DFT results

| compound | symmetry | method | volume [Å3/atom] | experimental value |
|---|---|---|---|---|
| trigonal Bi₃SCl₇ | P3m1 | r2SCAN+rVV10 | 29.9 | - |
| Pd3ZnPbS2 | R-3m | PBEsol | 18.6 | - |
| orthorhombic SrSbSe₂Br | P2₁2₁2₁ | r2SCAN+rVV10 | 29.5 | - |
| Rh3PbBiS2 | R-3m | PBEsol | 18.5 | - |
| ZrV2O7 | P21/c | r2SCAN | 18.4 | - |
| orthorhombic SnS | Pnma | HSE06+D3 | 23.2 | volume 24.54 Å³/atom (diffraction) |
| Ta3SeI4Br3 | P3m1 | r2SCAN+rVV10 | 28.9 | - |
| orthorhombic Sr₂GaPb | Amm2 | r2SCAN | 33.8 | - |
| trigonal IrPtB | P-3m1 | r2SCAN+D4 | 12.1 | - |
| tetragonal LaRu₂P₂ | I4/mmm | PBEsol | 17.1 | - |
| orthorhombic LiAs | P2₁2₁2₁ | r2SCAN | 18.6 | LiAs (P21/c): volume 18.01 Å³/atom (diffraction) |
| huntite-type TbAl₃(BO₃)₄ | - | r2SCAN | 9.0 | volume 9.06 Å³/atom (100 K, diffraction) |
| tetragonal TaMo₂N | P4/nmm | r2SCAN | 13.2 | - |
| Ir2FeAl | Fm-3m | r2SCAN | 13.5 | - |
| orthorhombic Lu₂NiSn₆ | Cmmm | r2SCAN | 23.3 | volume 23.24 Å³/atom (diffraction) |
| orthorhombic TlInBr₂ | Pmmn | optB86b-vdW | 32.7 | - |